crystal  space group  system  theory  volume [Å³ per atom]  experimental value
CaCoAuSiGe  Imm2  1 + 1 superlattice  r2SCAN meta-GGA  17.6  -
lanthanum nickel germanide (LaNiGe2)  Cmcm  -  SevenNet-l3i5 (machine-learned potential)  19.6  -
MgCdTe2  P-3m1  1 + 1 superlattice  r2SCAN meta-GGA  27.4  -
As2CCs2  C2/m  -  r2SCAN meta-GGA  40.6  -
3R-NbSe2  R3m  -  vdW-DF3-opt1  21.5  volume = 21.62 Å³/atom (diffraction)
CdHgP4  F222  -  DFT (PBEsol)  21.8  -
indium gallium selenide (InGaSe3)  R3m  -  r2SCAN+D3(BJ)  25.5  -
CsCl-type HfRu  -  -  r2SCAN meta-GGA  16.8  volume = 16.77 Å³/atom (diffraction)
ordered AgAl0.5Ga0.5O2  P-3m1  1 + 1 superlattice  DFT (PBEsol)  11.5  -
V5Cr  Cmmm  -  MACE-MPA-0 (machine-learned potential)  12.9  -
ordered KTa0.5Nb0.5O3  R3m  1 + 1 superlattice  DFT (PBEsol)  12.7  -
CsRbMgCdSb2  Pm  2 + 2 superlattice  HSE06 hybrid DFT  35.9  -
CaLiGa3  I-4m2  -  PET-MAD-S 1.6 (machine-learned potential)  19.4  -
As2Ga3InNP  Pmm2  1 + 1 superlattice  DFT (PBEsol)  19.9  -
lanthanum vanadium tungsten nitride (La2VWN4)  Pmmm  3 + 3 superlattice  r2SCAN meta-GGA  14.0  -
iridium silicide (IrSi2)  C2/m  -  PET-OMAD-S (machine-learned potential)  14.7  -
Al2AsBiCs2H2  P3m1  1 + 1 superlattice  PET-MAD-S 1.6 (machine-learned potential)  27.4  -
Fe4MnCoPt4Ni2  P4mm  1 + 1 superlattice  MACE-MPA-0 (machine-learned potential)  13.4  -
Heusler Fe2MnSi  -  -  PET-OMat-S (machine-learned potential)  10.9  volume = 10.92 Å³/atom (diffraction)
Ba2Sr2SeSTe2  Pmm2  1 + 1 superlattice  PET-OMat-S (machine-learned potential)  37.0  -
AsNbP  Cm  -  HSE06 hybrid DFT  16.8  -
lanthanum platinum germanide (LaPtGe2)  Cmcm  -  HSE06 hybrid DFT  21.0  -
tantalum vanadium silicide (TaVSi4)  P4/mmm  1 + 1 superlattice  r2SCAN meta-GGA  13.6  -
CoAlGe  P4/nmm  -  DFT (PBEsol)  13.8  -
GeLa2Lu2OSi  I4mm  1 + 1 superlattice  r2SCAN meta-GGA  23.2  -
ScTiRuCo intermetallic  P4mm  -  SevenNet-l3i5 (machine-learned potential)  14.9  -
ordered NbTiMo0.5W0.5Co  Pma2  2 + 2 superlattice  PET-OMat-S (machine-learned potential)  15.2  -
ordered Cr5Sn0.5Ge0.5  Cmmm  1 + 1 superlattice  r2SCAN meta-GGA  12.1  -
Ba2CoGe  R3m  -  r2SCAN meta-GGA  35.1  -
MoO3  P63  -  r2SCAN-L  12.2  MoO3 (Pnma): volume = 12.68 Å³/atom (293 K, diffraction)
Pb3SnS4  Pmm2  -  PET-OMAD-S (machine-learned potential)  25.3  -
RhAl2Cu2  P4/n  2 + 2 superlattice  BEEF-vdW  13.7  -